DFT results

Calculations on the (112̄0) surface plane of CoIr (#187) (film 7.9 angstroms in thickness) with LDA yield a work function of 5.0 eV.
Experimentally, KAsF6 (R-3) has a volume of 14.17 Å³/atom (291 K, diffraction). Calculations on KAsF6 (C2/m) with r²SCAN yield a volume of 15 Å³/atom.
Calculations on a neutral yttrium vacancy defect in AlCuPtY₃Mg₃ (#143) (27-atom host supercell) with LDA yield a density of states within about 0.4 eV of the Fermi level of 0.736 states/eV per atom.
With r²SCAN, we obtain for the (100) surface plane of ordered CdS₀.₆Te₀.₄ (#44) (film 4.3 angstroms in thickness) a surface energy of 0.3 J/m2.
Experimentally, YScO3 (amorphous) has a band gap of 6.0 eV (film). With DD-RSH-CAM, we obtain for a substitutional lanthanum impurity at the scandium site in yttrium scandate (#62) (x_La = 12.5%) a calculated widest gap near the Fermi level of 7.417 eV and a calculated gap between filled and empty levels of 7.417 eV.
With r²SCAN, we obtain for the (110) surface plane of HgGeSe (#31) (film 16.6 angstroms in thickness) a calculated smallest direct gap of 0.788 eV.
With HSE06, we obtain for ZrCoZn (P-62m) (remark: doubtful: it relaxed to a cell whose proportions differ from the given one's by over 8%) a volume of 15 Å³/atom.
Calculations on a substitutional scandium impurity at the yttrium site in Pb₂YSbO₆ (#12) (1 out of 4) with DD-r2SCANH yield a calculated widest gap near the Fermi level of 4.015 eV and a calculated gap between filled and empty levels of 4.015 eV.
With r²SCAN, we obtain for the (101̄0) surface plane of Co₂IrTi₃ (#164) (film 3.7 angstroms in thickness) (remark: doubtful) a surface energy of 2.6 J/m2.
With mBEEF, we obtain for the (110) surface of Cs2NaFeCl6 double perovskite (Fm-3m) (14.5 Å film) an electron affinity of 5.8 eV.
With GGA-PBEsol, we obtain for the (010) surface plane of TeSe (#19) (film 6.6 angstroms in thickness) a mean distance to the nearest neighbour of 2.540 Å, a distance between the film's outermost nuclei of 5.665 Å and a shortest distance between two atoms of 2.471 Å.
Calculations on the (001) surface of BiRhO3 (Pnma) (10.6 Å film) with HSE06 yield a calculated smallest direct gap of 1.622 eV.
Calculations on the (010) surface plane of NbCuO₃ (#2) (film 18.0 angstroms in thickness) with HSE06 (remark: doubtful: it includes the strain energy of another functional's geometry) yield a surface energy of 0.6 J/m2.
With MACE-MPA-0+D3(BJ) (machine-learned potential), we obtain for Ca substituting for Cu in chalcopyrite CuInS2 (I-42d) (1 in 8) a substitution energy of -2.3 eV.
Calculations on a neutral phosphorus vacancy defect in filled skutterudite Ru₄ThP₁₂ (34 atoms per supercell, pure elements as reference) with GAM (remark: doubtful: it includes the strain energy of another functional's geometry) yield a formation energy of 2.8 eV.
With r²SCAN, we obtain for the (112̄0) surface plane of CdNa₄As₂ (#166) (film 7.7 angstroms in thickness) an electron affinity of 3.1 eV.
Calculations on TaNiSi (P-62m) with r²SCAN yield a lattice constant a of 6.147 Å, a lattice constant c of 3.667 Å, a density of 11.12 g/cm³, a mean distance to the nearest neighbour of 2.429 Å and a shortest distance between two atoms of 2.353 Å.
Calculations on a sheet of GaIn₅TeSe₅ (#8) (2-layer) with rVV10 (remark: doubtful) yield an electron affinity of 4.9 eV.
With SCAN+rVV10, we obtain for Ge₈SnSe₇ (#1) (dopants close together) (remark: doubtful: it includes the strain energy of another functional's geometry) an interaction energy of the pair (negative for attraction) of -0.571 eV.
With MS-B86bl, we obtain for a substitutional nitrogen impurity at the oxygen site (next to 1 Bi and 2 Ga) in BiGaO₄ (#65) (1 out of 16) a net spin moment of the cell of 1 μB and a largest spin moment on one atom of 0.631 μB.
Calculations on a (001) film of Nb₃Ti₃Zr (roughly 15 angstroms thick, using the ordered phase's crystallographic axes, outermost zirconium atoms replaced by hafnium) with HSE12s yield a density of states within about 0.2 eV of the Fermi level of 1.132 states/eV per atom.
Calculations on the (100) surface plane of CuAgF₃ (#62) (film 5.5 angstroms in thickness) with HSE06 (remark: doubtful) yield an ionization energy of 7.3 eV.
With HSE12s, we obtain for Sn₄Cu₂Ni (#166) a density of states within about 0.2 eV of the Fermi level of 0.312 states/eV per atom.
With LDA, we obtain for a substitutional yttrium impurity at the barium site in TaLaBa₂O₆ (#148) (1 out of 8) (remark: doubtful: it includes the strain energy of another functional's geometry) a substitution energy of 0.9 eV.
With HSE06, we obtain for a neutral hydrogen interstitial defect in ScMg₁₅ (#187) (48-atom host supercell) a density of states within about 0.4 eV of the Fermi level of 0.395 states/eV per atom.
Calculations on the (110) surface plane of CoIr₃Si₂ (#26) (film 6.9 angstroms in thickness) with r²SCAN (remark: doubtful) yield a work function of 5.0 eV.
Calculations on SrPbBa₂O₄ (#65) with MN12-SX yield a hole mass (harmonic mean over directions) of 0.873 m_e.
With r²SCAN, we obtain for the (010) surface plane of Sn₄Ni₂Ca₃ (#12) (film 6.8 angstroms in thickness) a density of states within about 0.2 eV of the Fermi level of 0.561 states/eV per atom.
With GGA-PBEsol, we obtain for a substitutional iridium impurity at the rhodium site in Co₂Rh (#227) (1 out of 8) (remark: doubtful: the average over energy may be far from the value at the Fermi level itself, and can even change the other way) a spin polarisation near the Fermi level of -63.70 %.
Calculations on a substitutional indium impurity at the magnesium site in Zn₂AuY₄Mg (#166) (1 out of 4) with GGA-PBEsol yield a density of states within about 0.4 eV of the Fermi level of 0.833 states/eV per atom.
Calculations on a substitutional copper impurity at the silicon site in pentatitanium trisilicide (#193) (x_Cu = 8.33%) with LDA yield a density of states within about 0.4 eV of the Fermi level of 0.791 states/eV per atom.
Calculations on a substitutional phosphorus impurity at the oxygen site in powellite (calcium molybdate) (1 out of 16) with LDA yield a calculated gap between filled and empty levels of 0.374 eV.